Calculated properties

Compound, Symmetry, Case, Theory, Remark, Result, lab value
Hf3Si3N8, "R3, no. 146", -, PET-OMat-S (machine-learned potential), -, wavenumber of the lowest-lying optical phonon at the Brillouin zone centre (negative if imaginary) 86.99 cm⁻¹, -
sodium manganese trifluoride, "Pm-3m, no. 221", -, GGA-PBEsol, -, ΔE_f -2.45 eV atom⁻¹, -
zinc-blende CdTe, F-43m, -3% biaxial strain in the (001) plane, SevenNet-0 (machine-learned potential), -, V/N 35.7 A^3/atom, unstrained CdTe (F-43m): volume 34.01 Å³/atom (diffraction)
MnNbP2, "P-3m1, no. 164", -, PET-OMat-S (machine-learned potential), without LO-TO splitting, highest-frequency Γ mode without LO–TO splitting 355 cm⁻¹, -
GaAlN2, "P3m1, no. 156", P3m1 order with 12% unlike pairs, r²SCAN, doubtful: it includes the strain energy of another functional's geometry, "E_rel (reference: P3m1 ordering, 25% unlike pairs) -0.116 meV per atom", -
InGa2Al2N5, "R3m, no. 160", -, r²SCAN, -, V/N 11.8 A^3/atom, -
Al3NPAs, "P3m1, no. 156", +1.5% uniaxial strain along [0001], GGA-PBE, -, lattice parameter a 3.673 Å; cell length c 9.308 Å; ρ_calc 3.067 g/cm3; mean nearest-neighbour (NN) spacing 2.168 Å; shortest bond length from Al to its first coordination sphere 1.908 Å; largest Al–ligand distance in the first coordination shell 2.481 Å, -
HgZnSeTe, "R3m, no. 160", "-3% biaxial strain in the (10-10) plane, other dimensions held", Stillinger-Weber (force field), -, strain energy 21.84 meV per atom; average in-plane stress (σ_xx + σ_yy)/2 (tensile > 0) -4.558 GPa, -
ThCr2Si2-type SrPd2Sb2, I4/mmm, "+1.5% biaxial strain in the (001) plane, other dimensions held", r²SCAN, -, DOS within ~0.2 eV of E_F 0.364 states/eV per atom, -
W2MoO9, "Cmmm, no. 65", +1.5% biaxial strain in the (001) plane, GGA-PBEsol, doubtful: the gap is so narrow that the bands may be inverted, directionally averaged hole effective mass (harmonic mean) 1.877 m_0, -
BaCaTi2O6, "I-42m, no. 121", -, rigid-ion Morse (force field), doubtful, V/N 12.2 A^3/atom, -
Ru2AsSe, "Pmm2, no. 25", -, r²SCAN, -, calculated E_g 0.00 eV, -
MoWS4, "P-6m2, no. 187", -1% biaxial strain in the (0001) plane, GFN1-xTB (tight binding), doubtful: it relaxed to a cell whose proportions differ from the given one's by over 8%, wavenumber of the lowest-lying optical phonon at the Brillouin zone centre (negative if imaginary) 23.97 cm⁻¹, -
TaNiSi, Pnma, -, GGA-PBE, -, lattice parameter a 6.212 Å; unit-cell edge length b 3.692 Å; cell length c 7.068 Å, -
TiWO5, "Pmn2_1, no. 31", -, GGA-PBE, -, directionally averaged hole effective mass (harmonic mean) 2.403 m_0, -
MnFeBr6, "R3, no. 146", +2.4% biaxial strain in the (0001) plane, rev-vdW-DF2, -, ε_⊥ (normal to the (0001) plane) -1.046 %, -
cesium hexachlorostannate, "Fm-3m, no. 225", at 1 GPa, GLLB-SC, -, conduction-band effective mass 0.58 m_0, -
AgBiNCl, "R3m, no. 160", -, LDA, -, calculated E_g 0.65 eV, -
Cd3ZnSSe3, "Cm, no. 8", +2% biaxial strain in the (001) plane, PET-OMAD-S (machine-learned potential), -, V/N 26.2 A^3/atom, -
Fe2Co2PtNi, Amm2, +1.2% biaxial strain in the (010) plane, GGA-PBEsol, -, DOS within ~0.2 eV of E_F 0.908 states/eV per atom; spin polarisation near the Fermi level -54.35 %; largest single-site spin moment (m_max) 2.738 μ_B; strain energy 2.716 meV per atom; average in-plane stress (σ_xx + σ_yy)/2 (tensile > 0) 3.079 GPa, -
NaCuSe, "P4/nmm, no. 129", +2.4% uniaxial strain along [110], GGA-PBEsol, -, calculated E_g 0.00 eV, -
Al2PAs, "R3m, no. 160", -, LDA, -, V/N 21.1 A^3/atom, -
WTi3Si4, Pm, +1% uniaxial strain along [100], PET-OMat-S (machine-learned potential), -, V/N 14.7 A^3/atom, -
Fe3CoB2, "Fmm2, no. 42", +0.8% uniaxial strain along [010], GGA-PBE, -, net magnetic moment μ 1.07 μB per atom, -